Compound, Space group, System, Functional, Remark, Result, experiment
MoS2, -, "sheet, -2% uniaxial strain along a shortest lattice vector", GGA-PBE, -, E_vac − E_CBM 4.14 eV, -
monoclinic MgCdZn2S4, "Pm, No. 6", -, GGA-PBEsol, -, "theoretical density 3.844 g/cm^3; nearest-neighbor distance averaged over all atoms 2.360 Å; cell parameter a 6.761 Å; cell length b 3.916 Å; unit-cell edge length c 6.835 Å; ∠(a, c) of the conventional cell 109.1 degrees", -
rhombohedral TaVC2, "R-3m, No. 166", -, GGA-PBEsol, -, resistivity–mean free path product in the basal plane 8.527 10⁻¹⁶ Ω m²; c-axis resistivity scaling figure of merit (ρ0λ) 11.55 10⁻¹⁶ Ω m², -
orthorhombic PbBiO2Cl, "Cmcm, No. 63", -, PBE0@PBE, -, calculated minimum direct energy gap 3.610 eV, "optical gap 2.45 eV (at an unstated temperature, by diffuse reflectance, on a powder)"
gamma-GaSe, -, -2% (0001) biaxial strain, PBE+D3(BJ), without LO-TO splitting, highest phonon wavenumber at q = 0 (without LO–TO splitting) 318 cm^-1, "unstrained GaSe (γ, R3m): highest zone-centre phonon 307.4 cm⁻¹ (single crystal, 298 K, A1 mode, Raman scattering)"
rhombohedral Al8P4Sb3As, "R3m, No. 160", "-4.5% (0001) biaxial strain, out-of-plane dimension fixed", PET-OMAD-S (machine-learned potential), -, strain-induced change in total energy 51.69 meV atom⁻¹; average in-plane stress (tensile positive) -8.457 GPa, -
monoclinic GaPS2Te2, "C2, No. 5", -, PBE+D3(BJ), -, formation energy -0.16 eV per atom, -
rutile MgF2, "P42/mnm, No. 136", -, GGA-PBE, without LO-TO splitting, highest phonon wavenumber at q = 0 (without LO–TO splitting) 494 cm^-1, highest zone-centre phonon 515 cm⁻¹ (polarized Raman scattering at room temperature)
BeCo, Pm-3m, -, GGA-PBEsol, -, average DOS within approximately ±0.2 eV of the Fermi level 0.921 states/eV per atom; average Fermi velocity 3.561 10⁵ m/s; spin polarization P close to the Fermi level -50.79 %; maximum local spin moment 0.388 μB, -
alpha-SnSe, Pnma, -, DFT-LDA, -, V/N 25.7 Å3/atom, SnSe (Fm-3m): volume 27.27 Å³/atom (diffraction)
rhombohedral ordered Ta1.5Nb1.5Si, "R32, No. 155", -, r²SCAN, -, average DOS within approximately ±0.2 eV of the Fermi level 1.087 states/eV per atom, -
rhombohedral ordered Sn1.5Si1.5N4, "R3, No. 146", -, PET-OMAD-S (machine-learned potential), -, formation energy -0.35 eV per atom, -
monoclinic Ga2Al2GeO8, "C2/m, No. 12", "[001] axis strained by +2%, remaining dimensions unchanged", GGA-PBEsol, -, nearest-neighbor distance averaged over all atoms 1.856 Å; smallest first-neighbour distance of gallium 1.825 Å; longest center-to-vertex distance in the Ga coordination polyhedron 1.887 Å, -
tetragonal KInTe2, "I4/mcm, No. 140", constrained to the TlInTe2 lattice, GGA-PBEsol, without LO-TO splitting, highest phonon wavenumber at q = 0 (without LO–TO splitting) 190 cm^-1, -
B2NP, R3m, -, PET-OMat-S (machine-learned potential), -, lowest zone-centre optic mode frequency (negative when imaginary) 293.5 cm^-1, -
silver subfluoride (Ag2F), -, -, PET-MAD-S 1.6 (machine-learned potential), -, V/N 14.8 Å3/atom, volume 14.56 Å³/atom (diffraction)
hexagonal SbBN2, "P-62m, No. 189", -, PBE+D2, -, calculated bandgap energy 0.00 eV, -
orthorhombic HfPbO4, "Cmmm, No. 65", -, HSE06@PBE, -, calculated bandgap energy 2.25 eV, -
HfAl, P-6m2, -, vdW-DF-cx, -, average DOS within approximately ±0.2 eV of the Fermi level 1.089 states/eV per atom; average Fermi velocity 3.732 10⁵ m/s, -
TiPt2Se6, P-3m1, +1.2% biaxial strain in the (0001) plane, GFN1-xTB (tight binding), -, average DOS within approximately ±0.2 eV of the Fermi level 0.876 states/eV per atom; strain-induced change in total energy 1.566 meV atom⁻¹; average in-plane stress (tensile positive) 1.128 GPa, -
orthorhombic CaH2, -, -, PBE0@PBE, -, calculated minimum direct energy gap 5.722 eV, -
orthorhombic Mo3Al, "Immm, No. 71", "+1.5% shear, axes [010] and [001]", rSCAN, -, average DOS within approximately ±0.2 eV of the Fermi level 0.719 states/eV per atom; average Fermi velocity 3.935 10⁵ m/s, -
AgTe, P63mc, -, GGA-PBE, -, average DOS within approximately ±0.2 eV of the Fermi level 0.785 states/eV per atom; average Fermi velocity 4.753 10⁵ m/s; relative total energy (Pnma phase taken as zero) 118.0 meV atom⁻¹, -
monoclinic Nb2Mo3, "C2/m, No. 12", -, DFT-LDA, -, average DOS within approximately ±0.2 eV of the Fermi level 0.554 states/eV per atom, -